{"formula": "β-GaSe", "sg": "P63/mmc", "case": "+2% biaxial strain in the (10-10) plane", "xc": "HSE06+D3", "volume [Å³/atom]": 26.0, "lab value": "unstrained GaSe (P63/mmc): volume = 24.13 Å³/atom (diffraction)"}
{"formula": "foordite Nb2SnO6", "case": "-3.6% axial strain in the [100] direction", "xc": "r2SCAN+D3(BJ)", "volume [Å³/atom]": 12.6, "lab value": "unstrained Nb2SnO6 (C2/c): volume = 12.87 Å³/atom (diffraction)"}
{"formula": "Mo5Nb3", "sg": "C2", "xc": "DFT-HSE06", "volume [Å³/atom]": 16.2}
{"formula": "Tl3CuP2Te2", "sg": "P-4m2", "xc": "PET-MAD-S 1.6 (machine-learned potential)", "volume [Å³/atom]": 29.6}
{"formula": "Cr2Mo6ZrHf3", "sg": "R3m", "xc": "BEEF-vdW", "volume [Å³/atom]": 17.4}
{"formula": "Na4Fr4Te3Se", "sg": "I4mm", "case": "+2% axial strain in the [110] direction", "xc": "r2SCAN+D3(BJ)", "volume [Å³/atom]": 39.5}
{"formula": "AlNbO4", "sg": "P2/c", "case": "-1% biaxial strain in the (100) plane", "xc": "DFT-r2SCAN", "volume [Å³/atom]": 9.9}
{"formula": "PtSbTe", "sg": "Pmn21", "xc": "DFT-PBEsol", "volume [Å³/atom]": 24.5}
{"formula": "Na2HgSe2", "sg": "I4/mmm", "case": "+1.6% biaxial strain in the (001) plane", "xc": "PET-OMat-S (machine-learned potential)", "volume [Å³/atom]": 31.5}
{"formula": "SnAgAuPd", "sg": "I-4m2", "xc": "DFT (LDA)", "volume [Å³/atom]": 16.9}
{"formula": "Sn2HgMgAs3P", "sg": "P1", "case": "+0.75% isotropic strain within the (001) plane", "xc": "PBEsol0+SOC", "volume [Å³/atom]": 26.5}
{"formula": "Ga2Au2Se3Te", "sg": "C2", "xc": "SOGGA", "volume [Å³/atom]": 24.5}
{"formula": "Br2ICl", "sg": "C2/m", "xc": "r2SCAN+D3(BJ)", "remark": "doubtful: it relaxed to a cell whose proportions differ from the given one's by over 8%", "volume [Å³/atom]": 33.0}
{"formula": "In3Y2La", "sg": "P4/mmm", "xc": "PET-OMat-S (machine-learned potential)", "volume [Å³/atom]": 28.0}
{"formula": "In2MgGeN4", "sg": "I-42m", "xc": "DFT-r2SCAN", "volume [Å³/atom]": 13.6}
{"formula": "In4PSb3", "sg": "P3m1", "xc": "PET-OMat-S (machine-learned potential)", "volume [Å³/atom]": 34.0}